With DD-RSH-CAM with spin-orbit coupling, we obtain for Bi2MoO6 (No. 29) a calculated bandgap of 3.62 eV. In the lab, it shows an optical gap of 2.66 eV (powder, microspheres, Tauc plot).
Calculations on Cu3CdO4 (Pm-3n) with r2SCAN+U yield a calculated bandgap of 0.94 eV.
Calculations on BaSr2MgSi2O8 (No. 164) with hybrid DFT (HSE06) yield a calculated bandgap of 6.74 eV.
Calculations on LiCd2InSe4 (No. 8) with TASK yield a calculated bandgap of 2.04 eV.
Calculations on Ga4GeSb2Te (No. 121) with hybrid DFT (HSE06) yield a calculated bandgap of 0.83 eV.
Calculations on CdSnSbP (No. 9) with hybrid DFT (HSE06) yield a calculated bandgap of 0.54 eV.
With hybrid DFT (HSE06), we obtain for Ba3As2P (No. 189) a calculated bandgap of 0.98 eV.
Calculations on Zr3Mn4Ge4 (Immm) with DFT (r2SCAN) yield a calculated bandgap of 0.00 eV.
Calculations on Ca3Sn2O7 (No. 36) with hybrid DFT (HSE06) yield a calculated bandgap of 4.45 eV.
Calculations on Sr8Bi4OF2 (No. 139) with hybrid DFT (HSE06) yield a calculated bandgap of 1.46 eV.
With hybrid DFT (HSE06), we obtain for Ag2CdSiSe4 (No. 121) a calculated bandgap of 1.40 eV.
With DFT (r2SCAN), we obtain for Na4Hf5O12 (No. 164) a calculated bandgap of 2.99 eV.
With hybrid DFT (HSE06), we obtain for monazite TbPO4 (remark: 4f levels left out) a calculated bandgap of 7.77 eV.
With DD-RSH-CAM with spin-orbit coupling, we obtain for LiTlCdSe3 (Cm) a calculated bandgap of 1.69 eV.
With hybrid DFT (HSE06), we obtain for SrLu2O4 (No. 62) a calculated bandgap of 5.31 eV.
With hybrid DFT (HSE06), we obtain for BaSc2Si3O10 (No. 11) a calculated bandgap of 6.84 eV.
Calculations on YbAgSi (No. 189) with DFT (r2SCAN) yield a calculated bandgap of 0.00 eV.
With DFT (r2SCAN), we obtain for V2MoRu (Fm-3m) a calculated bandgap of 0.00 eV.
With r2SCAN+rVV10, we obtain for PdAg2 (No. 12) a calculated bandgap of 0.00 eV.
With HSEsol, we obtain for ZnBeO2 (No. 122) a calculated bandgap of 4.64 eV.
With r2SCANh, we obtain for K2Mo3O10 (C2/c) a calculated bandgap of 4.66 eV.
With DD-r2SCANH with spin-orbit coupling, we obtain for γ-Ag2WO4 (Fd-3m) a calculated bandgap of 4.10 eV. As measured, it has a band gap of 3.21 eV (powder, diffuse reflectance).
Calculations on AgMg2InS4 (No. 8) with hybrid DFT (HSE06) yield a calculated bandgap of 1.73 eV.
With hybrid DFT (HSE06), we obtain for La2TeS2 (No. 164) a calculated bandgap of 2.60 eV.
Calculations on Mg3Ti2O7 (No. 36) with DD-r2SCANH yield a calculated bandgap of 5.27 eV.
Calculations on MgV8O20 (No. 6) with hybrid DFT (HSE06) yield a calculated bandgap of 0.16 eV.
With DFT (r2SCAN), we obtain for Li5Au6Ge (No. 71) a calculated bandgap of 0.00 eV.
Calculations on Fe3Pt (No. 194) with DFT (r2SCAN) yield a calculated bandgap of 0.00 eV.
With hybrid DFT (HSE06), we obtain for ε-Ag2V4O11 a calculated bandgap of 2.20 eV. In experiments on Ag2V4O11 (C2/m), the band gap is 2.0 eV (nanostructure, diffuse reflectance).
With hybrid DFT (HSE06), we obtain for La3In5O12 (No. 230) a calculated bandgap of 3.67 eV.
Calculations on 1T-PtS2 (P-3m1) with TASK yield a calculated bandgap of 1.14 eV. In experiments on it, the band gap is 0.95 eV.
With hybrid DFT (HSE06), we obtain for K2Dy4Cu4S9 (No. 12) (remark: 4f levels left out) a calculated bandgap of 1.73 eV.